crystal, symmetry, system, expt., functional, calculated electronic band gap [eV]
orthorhombic MoSnO4, Cmmm, "[010], [100] shear strain component = +3.6%", -, PBE, 0.00
rhombohedral ordered Sc0.5Ga0.5N, R3m, constrained to the InGaN2 lattice, -, PBE, 1.74
trigonal Ca2NF, P-3m1, -, -, PBE, 1.62
tetragonal La2CoO4, I4/mmm, spins alternating (001) planes, -, PBE, 0.00
Ga4P3As, P-4m2, -, "GaP0.75As0.25 (alloy, F-43m): band gap = 2.12 eV (300 K, indirect, single-crystal epitaxial film, optical measurement)", LDA, 1.24
tetragonal Ba2ZrTiO6, P4/mmm, "[001] axis strained by +1.6%, remaining dimensions unchanged", "unstrained Ba2ZrTiO6 (alloy, Pm-3m): band gap = 3.3 eV (diffuse reflectance)", HSE06, 3.60
GeSi5N8, I-4, -, -, PBEsol+D3(BJ), 3.38
Cu2CdHfO4, P4mm, -, -, rVV10, 0.00
cubic HfGeSi4N8, F-43m, -, -, B3LYP, 4.90
hexagonal Ti2InC, P63/mmc, at 9 gigapascals, "Ti2InC (P63/mmc) at ambient pressure: band gap = 0 eV (a metal, no gap)", LDA (VWN), 0.00
LiVCl4, I41md, -, -, revPBE, 0.00
orthorhombic Hf3VCN3, Amm2, ferromagnetic order, -, LDA, 0.00
HfNb2MoSi4, Pmmm, at 10 GPa, -, PBEsol, 0.00
tetragonal NbWO4, I-4m2, [100] axis strained uniaxially by +1.5%, -, PBE, 0.00
hexagonal In2GaAlS6, P-6m2, -, -, GW (G₀W₀@PBE), 0.89
TaNbN2, Pmm2, Pmm2 order with 17% unlike pairs, -, LDA, 0.00
rhombohedral Ga3Al2P4As, R3m, -, -, HSE06, 1.98
wurtzite AlN, P63mc, "biaxial ε∥ = +0.5%, (0001) plane", "unstrained AlN (wurtzite, P63mc): band gap = 6.2 eV (300 K, direct)", GW (G₀W₀@PBE), 5.54
Sr2ZrHfO6, Amm2, -, -, AM05, 3.48
zinc-blende GaN, -, "[111] axis strained by +3%, remaining dimensions unchanged", "unstrained GaN (zincblende, F-43m): band gap = 3.3 eV (0 K)", GW (G₀W₀@PBE), 2.23
tetragonal La2FeScO6, P4/mmm, constrained to the La2FeAlO6 lattice, -, LDA, 0.00
Ni2CuSn, F-43m, -, -, revPBE, 0.00
MgAlSe2I, P2/m, -, -, GW (G₀W₀@PBE), 2.15
orthorhombic AgTlS, Pnma, -, -, HSE06, 1.09